Simulation summary

With HSE06 hybrid DFT, we obtain for Na2Mg2(SO4)3 in C2/c a calculated energy band gap of 7.47 eV.
Calculations on orthorhombic zinc germanium nitride with HSE06 hybrid DFT yield a mean atomic volume of 11.4 Å3/atom. When ZnGeN2 (Pna21) is measured, the volume is 11.40 Å³/atom (diffraction).